Computed values

Ag1 Br6 K2 Sb1 [#225]; GGA-PBEsol; calculated bandgap: 0.58 eV
SnGeTe2 [R-3m], +2.25% shear strain between [1-100] and [0001]; GGA-PBEsol; mean nearest-neighbor separation: 2.982 Å; shortest Ge–neighbor distance in the first coordination shell: 2.946 Å; longest center-to-vertex distance in the Ge coordination polyhedron: 2.989 Å
hexagonal CdTe; SevenNet-l3i5+D3(BJ) (machine-learned potential); mean atomic volume: 34.8 Å^3/atom [experiment: CdTe (F-43m): volume 34.01 Å³/atom (diffraction)]
ordered In0.5Ga0.5S0.5Se0.5 [#187]; r2SCAN+D3(BJ); electron band mass: 0.16 m0